At the LAK level, Cd$_{4}$Zn$_{2}$SSe$_{5}$ (#156) (-1.5% biaxial strain in (0001), no Poisson relaxation) shows a calculated band gap of 1.56 eV. At the PBE+D3 level, KBe$_{2}$BO$_{3}$F$_{2}$ (#167) shows a total-energy difference E − E_R32 of 0.010 meV/atom. According to PBE0@PBE, cubic potassium hexachlorostannate has a calculated minimum direct energy gap of 4.569 eV. At the SevenNet-0 (machine-learned potential) level, MnPtAgPb (#215) shows a formation energy from the elements of 0.07 eV atom⁻¹. At the DFT-r2SCAN level, RbAlVO$_{4}$ (#8) shows a highest spin moment of any atom of 0.890 μ_B. According to SevenNet-0 (machine-learned potential), epsilon-iron monosilicide has a mean atomic volume of 11.0 Å³ per atom. According to DFT-r2SCAN, In$_{3}$AlGa$_{2}$P$_{6}$ (#157) has a mean atomic volume of 23.0 Å³ per atom. According to DFT-PBE, MgZnO2 (Pmn21) (+0.8% biaxial strain in the (001) plane) has a mean atomic volume of 12.4 Å³ per atom. According to DFT-r2SCAN, YSi$_{2}$TaO$_{8}$ (#119) (-1% uniaxial strain parallel to [100]) has a calculated minimum direct energy gap of 3.949 eV. At the DFT-r2SCAN level, K$_{3}$Cu$_{3}$As$_{2}$ (#166) (remark: doubtful) shows an average electron effective mass of 0.39 m0. According to DFT-PBE, CoFe$_{2}$Ni (#99) has a mean atomic volume of 11.3 Å³ per atom. According to SevenNet-0 (machine-learned potential), Zr$_{4}$GeAlC$_{2}$ (#187) has a lowest optical-branch frequency at the BZ center (negative for an imaginary mode) of 52.17 cm-1. At the DFT (LDA) level, In$_{2}$AlAsSb$_{2}$ (#156) (remark: without LO-TO splitting) shows a highest Γ-point phonon frequency of 319 cm-1. At the PET-OMat-S+D3(BJ) (machine-learned potential) level, Cs$_{4}$MnAs$_{2}$Cl$_{12}$ (#166) (+0.75% uniaxial strain parallel to [1$\bar{1}$00]) shows a mean atomic volume of 29.5 Å³ per atom. At the DFT-PBEsol level, carbon (#206) (+1.2% biaxial strain parallel to (110)) shows a mean atomic volume of 5.6 Å³ per atom. When unstrained C (Fd-3m) is measured, the volume is 5.67 Å³/atom (323 K, diffraction). At the DFT-PBEsol level, ScPb$_{2}$BiO$_{6}$ (#123) shows a formation energy from the elements of -1.57 eV atom⁻¹. According to DFT-r2SCAN, Ni$_{3}$RhAl$_{4}$ (#229) has a formation energy from the elements of -0.77 eV atom⁻¹. According to PBE+D4, MgCd$_{2}$ZnO$_{4}$ (#6) (remark: doubtful: it includes the strain energy of another functional's geometry) has a formation energy from the elements of -1.55 eV atom⁻¹. According to DFT-r2SCAN, CoAl$_{3}$ (#166) has a density of states N(E) averaged over approximately E$_{F}$ ± 0.2 eV of 0.360 states/eV per atom, a Fermi velocity averaged over the Fermi surface of 6.506 10⁵ m/s, a spin polarisation near the Fermi level of -34.01 % and a highest spin moment of any atom of 0.993 μ_B. At the rSCAN level, Sb (Pm-3m) shows a mean atomic volume of 29.6 Å³ per atom. Measurements on it find a volume of 31.55 Å³/atom (diffraction). According to MACE-MPA-0 (machine-learned potential), In$_{2}$SeS (#31) (remark: without LO-TO splitting) has a highest Γ-point phonon frequency of 283 cm-1. According to DFT-PBE, Hg$_{2}$AsF (#160) (at p = 1 GPa) has a volume change of -3.906 %. According to PBE+D3(BJ), NbMo$_{3}$S$_{7}$Se (#156) (-1% biaxial strain parallel to (0001)) has a unit-cell parameter a of 3.170 angstrom, a c of 24.21 angstrom, a mass density of 5.392 g cm⁻³, an average distance from each atom to its closest neighbor of 2.420 angstrom, a shortest Nb–neighbor distance in the first coordination shell of 2.437 angstrom and a longest Nb bond length in the first coordination shell of 2.439 angstrom. According to SevenNet-0 (machine-learned potential), GaScO$_{3}$ (#155) has a mean atomic volume of 11.0 Å³ per atom. At the GW (G₀W₀@LDA) level, LiMgP (#129) shows a calculated band gap of 2.48 eV. Experimentally, LiMgP (F-43m) has a band gap of 2.43 eV (optical). According to DFT-r2SCAN, indium monoselenide (#194) has a density of states N(E) averaged over approximately E$_{F}$ ± 0.2 eV of 0.332 states/eV per atom. According to DFT-r2SCAN, a sheet of NbS2 has an E$_{vac}$ − E$_{F}$ of 6.19 eV. According to HSEsol, LaLuCO (#160) (+3% uniaxial strain parallel to [0001]) (remark: doubtful: the step to a band edge, which was taken from another method's bands, may not hold here) has a calculated minimum direct energy gap of 0.858 eV. At the DFT-PBE level, HgCuSTe (#115) shows an incompressibility of 52 GPa. At the HSE06@PBE level, GeSiO$_{4}$ (#5) shows a calculated band gap of 6.20 eV. According to PBE+D3, rock-salt CaO (Fm-3m) (remark: doubtful) has a mean atomic volume of 13.9 Å³ per atom. As measured, it has a volume of 13.92 Å³/atom (300 K, diffraction). At the DFT (LDA) level, B2 lithium bromide shows a mean atomic volume of 19.9 Å³ per atom. Measurements on LiBr (Fm-3m) find a volume of 20.81 Å³/atom (diffraction).